DFT results

crystal, space group, system, theory, remark, result, observed
BaSO4, I41/amd, -, r2SCAN meta-GGA, -, formation energy -2.41 eV/atom, BaSO4 (Pnma): formation enthalpy -1473.2 kJ/mol (298 K)
monoclinic InSbSeTe2, #12, -, rVV10, -, lattice constant a 19.97 Å; lattice constant b 4.263 Å; lattice constant c 7.453 Å; density 6.015 g/cm³; mean distance to the nearest neighbour 2.912 Å; β of the conventional cell 96.62 °, -
anti-rutile dititanium nitride, -, -3% biaxial strain parallel to (110), r2SCAN-L, -, volume 11.8 Å³/atom, unstrained Ti2N (P42/mnm): volume 12.37 Å³/atom (diffraction)
monoclinic CsSnH, #11, -, DFT (PBEsol), doubtful, mean electronic relative permittivity 8.007; long-wavelength refractive index (mean over directions) 2.830, -
SrPdBr6, R-3m, -, PET-MAD-S 1.6+D3(BJ) (machine-learned potential), doubtful: it relaxed to a cell whose proportions differ from the given one's by over 8%, volume 30.8 Å³/atom, -
BaCaBeSb2, Cmc21, at 1.5 GPa, r2SCAN+SOC, -, volume 29.1 Å³/atom, -
cubic nickel germanide, #198, -, vdW-DF-cx, "doubtful: the average over energy may be far from the value at the Fermi level itself, and can even change the other way", density of states within about 0.2 eV of the Fermi level 0.426 states/eV per atom, -
L12 Au3Li, -, -, HSE06 hybrid DFT, without LO-TO splitting, highest zone-center phonon 285 cm-1, -
monoclinic CaSnC4N4S4, #5, at the lattice parameters of CaPbC4N4S4, r2SCAN meta-GGA, -, calculated band gap 2.81 eV, -
tetragonal Hf2WPd, #123, -, DFT-LDA, -, density of states within about 0.2 eV of the Fermi level 0.678 states/eV per atom; mean Fermi velocity 4.383 10⁵ m/s, -
B1 titanium carbide, -, -, r2SCAN meta-GGA, -, lattice constant a 4.328 Å; density 4.907 g/cm³; mean distance to the nearest neighbour 2.164 Å; shortest distance from Ti to its first shell of neighbours 2.164 Å; longest distance from Ti to its first shell of neighbours 2.164 Å, "a = 4.3 Å (rock-salt), density 4.902 g/cm³ (pycnometer)"
hexagonal LaRh3Al2, #191, -, DFT-LDA, -, calculated band gap 0.00 eV, -
hexagonal SrLa, #187, -, DFT (PBEsol), -, formation energy 0.17 eV/atom, -
Be2CuScTe4, I-42m, -, r2SCAN meta-GGA, -, volume 26.4 Å³/atom, -
trigonal HfMoSe3Te, #156, -, HSE06 hybrid DFT, -, density of states within about 0.2 eV of the Fermi level 0.227 states/eV per atom, -
trigonal CdZn2S3, #156, 1.5 GPa, r2SCAN+rVV10, -, calculated smallest direct gap 2.010 eV, -